First-principles data

With LDA, we obtain for Pd [Fm-3m] a volume of 14 Å3/atom. Experiment gives it a volume of 14.75 Å³/atom (diffraction).

Calculations on AlScGa4In2Se12 [P1] (+1.5% (010) biaxial strain) with PBEsol yield a theoretical minimum direct band gap of 0.819 eV.

Calculations on hafnium diselenide (HfSe2) [P42/nmc] (at 2 GPa) with HSE06@PBE yield a theoretical band gap of 0.9 eV. In experiments on HfSe2 (P-3m1) at ambient pressure, the band gap is 1.1 eV.

Calculations on BaLiTeF [P4/nmm] (-1.6% biaxial strain in the (110) plane) with PBEsol yield a volume of 24 Å3/atom.

With PBEsol, we obtain for Zn2MgO3 [Cmc21] (ordered Cmc21 structure with 33% unlike-atom pairs) a theoretical minimum direct band gap of 1.285 eV. When Zn2MgO3 (alloy, P63mc) is measured, the band gap is 3.99 eV (film, optical transmission).

Calculations on Mg2GeSnO6 [Cc] with r2SCAN yield a volume of 13 Å3/atom.

With r2SCAN, we obtain for 4H-zinc sulfide [P63mc] (initial structure: P63mc) a low-frequency dielectric constant of 8. In the lab, ZnS (cubic, F-43m) shows a static permittivity of 8.4.

Calculations on ordered In0.5Al0.5P [P3m1] with PBE yield a hole effective mass mh* harmonically averaged over directions of 0.290 m₀.

Calculations on AlFe2Mn [I4/mmm] (+1.5% biaxial strain parallel to (100), zero out-of-plane strain) with PBEsol yield a maximum zone-centre vibrational frequency of the computational cell of 390.3 1/cm, a largest on-site spin moment of 2.151 Bohr magnetons, an energy relative to the unstrained structure of 8.247 meV per atom and a direction-averaged in-plane stress σip (positive for tension) of 7.720 GPa.

With rVV10, we obtain for trigonal Se [P3221] a hole effective mass mh* harmonically averaged over directions of 0.296 m₀. As measured, Se (P3221) has a hole mass of 1.4 m_e (trigonal, density-of-states).

With GW (G₀W₀@PBE), we obtain for LiBiF6 [R-3] a theoretical band gap of 6.2 eV.

With r2SCAN, we obtain for a nanosheet of MoSSe (+3% equibiaxial in-plane strain) a theoretical band gap of 1.0 eV.

Calculations on Al4Sr [I4/mmm] with PBE+D3(BJ) yield a density of states within about 0.2 eV of the Fermi energy of 0.252 states/eV per atom.

With r2SCAN, we obtain for PdPt3Ge4 [Pm] (uniaxially strained by +1% along [010]) an a of 5.742 angstrom, a b of 3.722 angstrom, a length of lattice vector c of 6.146 angstrom, a mass per unit volume of 12.41 g/cm³, an average nearest-neighbor distance ⟨dNN⟩ of 2.485 angstrom and a distance from palladium to the closest atom in its first coordination shell of 2.485 angstrom.

With WC, we obtain for CaTiO3 [Amm2] a conduction-band effective mass of 0.78 m₀.

Calculations on thorium titanate (ThTi2O6) [C2/c] (uniaxially strained by -1% along [010]) with PBEsol yield a low-frequency dielectric constant of 33.

Calculations on CSi7 [Pm] (-3% uniaxial strain along [100]) with Tersoff (force field) yield a volume of 17 Å3/atom.

With PBE+D3, we obtain for defect chalcopyrite Al2CdTe4 [I-4] (uniaxially strained by +1% along [100]) a theoretical minimum direct band gap of 1.796 eV.

With PBE+U, we obtain for Co6EuGe6 [Cmcm] a largest on-site spin moment of 6.660 Bohr magnetons.

Calculations on Mg7SeSTe5 [Cm] with r2SCAN yield a conduction-band effective mass of 0.23 m₀.

Calculations on ordered Ga0.5Al0.5Sb [P2/m] with PBEsol yield a bulk modulus of 50 GPa.

With LDA, we obtain for GaB3N2P2 [P3m1] a volume of 13 Å3/atom.

Calculations on Zn5PbSeTe5 [P3m1] (using the CdZn5SeTe5 cell parameters) with PBEsol yield an average nearest-neighbor distance ⟨dNN⟩ of 2.586 angstrom and an average distance from the Pb site to its 4 nearest neighbors of 3.022 angstrom.

With PBE, we obtain for Ga5N2P2As [Cm] a formation enthalpy of -0.2 eV per atom.